DFT results

Formula, Space group, Case, Theory, Remark, V/N [Å³/atom], observed
monoclinic Zn2HgAsI3, #6, -, r2SCAN, -, 34.8, -
NaErSe2, R-3m, -, HSE12s, -, 25.4, -
rhombohedral Ti2Sn3C5, #160, -, PET-OMAD-S (machine-learned potential), -, 14.6, -
orthorhombic V2Cu3Pd3, #21, -, PBEsol, not the ground state, 13.0, -
tetragonal HgZn8, #139, -, r2SCAN, -, 15.3, -
tetragonal FeIr3, #123, +2.4% isotropic strain within the (110) plane, PBEsol, -, 13.9, -
tetragonal B5N4As, #82, -, GFN1-xTB (tight binding), -, 7.2, -
orthorhombic HfNbTa2Ge2, #63, -, HSE06, -, 17.7, -
rhombohedral Zr6AlO, #148, -, r2SCAN, -, 19.8, -
tetragonal Au2AgSn3In2, #115, -, r2SCAN, -, 22.5, -
hexagonal NbAu2, #191, -, PBEsol, -, 16.8, volume = 16.69 Å³/atom (diffraction)
rhombohedral Pb5SSe2Te2, #160, -, MACE-MPA-0 (machine-learned potential), -, 31.6, -
tetragonal V7Ir, #139, -, SG4, -, 13.0, -
cubic Ca6ZrSe8, #225, external pressure of 1 GPa, HSE06, -, 26.8, -
orthorhombic ScAlN2, #65, -, LDA, -, 12.5, -
monoclinic SbGa3Se4Te2, #8, -, PET-MAD-S 1.6+D3(BJ) (machine-learned potential), -, 28.7, -
tetragonal MgIn2Se4 (magnesium indium selenide), #121, +1.6% isotropic strain within the (110) plane, PBEsol, -, 28.4, -
hexagonal BaNiGa, #187, -, PET-OMat-S (machine-learned potential), -, 25.6, -
Hf2GaN, R3m, -, PBEsol, -, 15.2, -
TaIrSi, F-43m, -1.5% uniaxial strain along [111], BEEF-vdW, -, 17.5, unstrained TaIrSi (Pnma): volume = 14.64 Å³/atom (diffraction)
monoclinic Co3Ag2Al, #12, -, PBEsol, -, 13.2, -
orthorhombic TaMoRuPt, #47, -, PET-OMAD-S (machine-learned potential), -, 15.1, -
rhombohedral InGa3N4, #160, -, PET-MAD-S 1.6 (machine-learned potential), -, 12.4, -
tetragonal Ni5GeAs, #123, -, LAK, -, 12.5, -